Simulation summary

WC run on zinc-blende BP (F-43m), -2.4% biaxial strain in the (111) plane finished: theoretical VBM–CBM gap = 0.95 eV; vs observed: unstrained BP (F-43m): band gap = 2.0 eV (300 K)